Simulation summary

Q: What does PET-OMat-S (machine-learned potential) give for cubic RuCu (Pm-3m)?
A: The mean atomic volume is 12.9 Å3/atom.

Q: What does r2SCAN give for HfTiCoSi2 (I-4m2) (remark: doubtful)?
A: The mean atomic volume is 16.0 Å3/atom.

When C28H16N2 (C2/c) at ambient pressure is measured, the volume is 10.38 Å³/atom (190 K, diffraction).
Task: estimate the rVV10 result for monoclinic C28H16N2 (C2/c) (at 3 gigapascals).
Answer: mean atomic volume 8.7 Å3/atom

Experimentally, unstrained Nb2O5 (I4/mmm) has a volume of 14.29 Å³/atom (diffraction).
Task: estimate the CHGNet 0.3.0 (machine-learned potential) result for M-Nb2O5 (I4/mmm) (+1% uniaxial strain along [110]).
Answer: mean atomic volume 14.9 Å3/atom

Task: estimate the PBEsol result for monoclinic MnAu4 (C2/m) (remark: not the ground state).
Answer: mean atomic volume 16.4 Å3/atom

Q: What does WC give for tetragonal ScTa4Fe5 (P4/mmm)?
A: The mean atomic volume is 14.1 Å3/atom.

Q: What does r²SCAN+D3(BJ) give for trigonal InSiTe3 (P-31m) ((0001) biaxial strain, ε = +1%)?
A: The mean atomic volume is 31.7 Å3/atom.

Q: What does PBEsol give for orthorhombic Cd3SiO (Imma)?
A: The mean atomic volume is 18.4 Å3/atom.

Q: What does HSE06 give for monoclinic ZrV3Co4Ge4 (Pm)?
A: The mean atomic volume is 13.1 Å3/atom.

Task: estimate the r2SCAN result for tetragonal LaPt2As (I-42d).
Answer: mean atomic volume 24.6 Å3/atom

Q: What does PET-OMat-S (machine-learned potential) give for tetragonal Hf2Co (I4/mcm)?
A: The mean atomic volume is 18.0 Å3/atom.

Task: estimate the LDA result for trigonal P2Se3 (diphosphorus triselenide) (P-3m1).
Answer: mean atomic volume 20.0 Å3/atom

Q: What does r²SCAN+rVV10 give for SrPbZn2O2S2 (P3m1)?
A: The mean atomic volume is 19.1 Å3/atom.

Experimentally, Cu2ZnGeSe4 (I-42m) has a volume of 21.73 Å³/atom (diffraction).
Task: estimate the PBEsol result for stannite CZGSe.
Answer: mean atomic volume 21.5 Å3/atom

Task: estimate the OFR2 result for tetragonal NbW8 (I4/mmm).
Answer: mean atomic volume 15.9 Å3/atom

Q: What does MS1 give for trigonal ZrTi5C4 (P3m1)?
A: The mean atomic volume is 12.9 Å3/atom.